Computed values

As measured, MgCr2O4 (Fd-3m) has a formation enthalpy of -1784 kJ/mol (298.15 K, assessed experimental thermochemistry). optB86b-vdW predicts that MgCr2O4 in Cmcm has a formation energy of -2.3 eV per atom. In the lab, AlPd (phase not stated) shows a formation enthalpy of -180 kJ/mol. GGA-PBEsol predicts that CsCl-type AlPd has a formation energy of -0.9 eV per atom. HSE gives NaYbS2 in R-3m a formation energy of -1.8 eV per atom. r2SCAN+D4 predicts that tetragonal OS₆Sn₂Sr₂Zn in No. 113 has a formation energy of -1.4 eV per atom. r2SCAN+D3 gives orthorhombic O₂₀P₅Rb₃Ti₃ in No. 29 a formation energy of -2.8 eV per atom. Experiment gives Cu12S13Sb4 (I-43m) a formation enthalpy of -929 kJ/mol (at 298 K, by electromotive force measurements). rev-vdW-DF2 predicts that cubic Cu₁₂S₁₃Sb₄ in No. 217 has a formation energy of -0.3 eV per atom. r2SCAN0 predicts that wurtz-stannite AgCd₂GaS₄ has a formation energy of -0.8 eV per atom. Experimentally, CaI2 (P-3m1) has a formation enthalpy of -128.49 kcal/mol (298 K). BEEF-vdW, with its ensemble's spread gives trigonal calcium iodide in No. 164 a formation energy of -1.7 eV per atom.